Calculated properties

## tetragonal Nb2Zn in I4/mcm, No. 140
DFT-r2SCAN results
formation energy: -0.01 eV/atom

## cubic Al2CuPd in Fm-3m, No. 225
RPA@r²SCAN results
formation energy: -0.56 eV/atom

## tetragonal Ag2AlInTe4 in I-4, No. 82
r²SCAN+SOC results
remark: doubtful: it includes the strain energy of another functional's geometry
formation energy: -0.40 eV/atom

## monoclinic Cu2GeSe3 in Cc, No. 9
DFT (LDA) results
formation energy: -0.23 eV/atom
observed: formation enthalpy -0.3004 eV/atom (powder, 298 K, EMF with a solid Cu+ electrolyte)

## Li2BaCaSbAs in C2/m
DFT-HSE06 results
formation energy: -1.11 eV/atom

## CuSc2AsS2 in I-4m2
DFT-r2SCAN results
formation energy: -1.28 eV/atom

## tetragonal MgNScZr2 in P4/mmm, No. 123
RPA@r²SCAN results
formation energy: -0.78 eV/atom

## monoclinic Lu4N2S2Se in C2/m, No. 12
PET-OMat-S (machine-learned potential) results
formation energy: -1.94 eV/atom

## tetragonal GaN4PZn2 in I-4, No. 82
AM05 results
formation energy: -0.61 eV/atom

## Zn5SSe4 in I-4m2
SOGGA results
formation energy: -0.64 eV/atom

## orthorhombic Cd4MgSeTe4 in Imm2, No. 44
DFT-PBEsol results
formation energy: -0.52 eV/atom

## trigonal AgAuCl6 in P312, No. 149
DFT-PBEsol results
formation energy: -0.26 eV/atom

## Pd4AgGaP in P4/mmm
PET-OMat-S (machine-learned potential) results
formation energy: -0.45 eV/atom

## Ag6As2O6SeS in R3
r²SCAN+D3(BJ) results
formation energy: -0.38 eV/atom

## monoclinic As3GaIn3Sb in Cm, No. 8
AM05 results
remark: doubtful: it includes the strain energy of another functional's geometry
formation energy: -0.19 eV/atom

## tetragonal PtTi4Zn in P4/mmm, No. 123
PET-OMat-S (machine-learned potential) results
formation energy: -0.43 eV/atom

## orthorhombic Ca2GeO4 in Fddd, No. 70
r²SCAN+D3(BJ) results
formation energy: -2.83 eV/atom

## trigonal FePtRe in P3m1, No. 156
PET-OMat-S (machine-learned potential) results
remark: not the ground state
formation energy: 0.04 eV/atom

## tetragonal GeMg4S5 in I4, No. 79
DFT-HSE06 results
formation energy: -1.28 eV/atom

## trigonal CTiV in P3m1, No. 156, 3:3 superlattice
DFT-HSE06 results
remark: doubtful: it includes the strain energy of another functional's geometry
formation energy: -0.65 eV/atom

## Sr3MgIn2 in P4/mmm
PET-OMat-S (machine-learned potential) results
formation energy: -0.32 eV/atom

## monoclinic Au4SbSn in C2/m, No. 12
DFT-HSE06 results
formation energy: 0.04 eV/atom

## Ti2AgNiAl2 in P-6m2
DFT-r2SCAN results
formation energy: -0.30 eV/atom

## trigonal C3Si2Ti in P3m1, No. 156
DFT-HSE06 results
remark: doubtful: it includes the strain energy of another functional's geometry
formation energy: -0.21 eV/atom